DFT results

compound & space group & functional & remark & result & measured \\
\hline
cubic Ag2O & Pn-3m & DFT-LDA & without LO-TO splitting & highest zone-center phonon frequency 597 cm-1 & highest zone-centre phonon 540 cm⁻¹ (powder, 300 K, far-infrared absorption) \\
TiZrN$_2$ & P$\bar{6}$m2 & DFT-LDA & - & volume 10.4 Å³/atom & - \\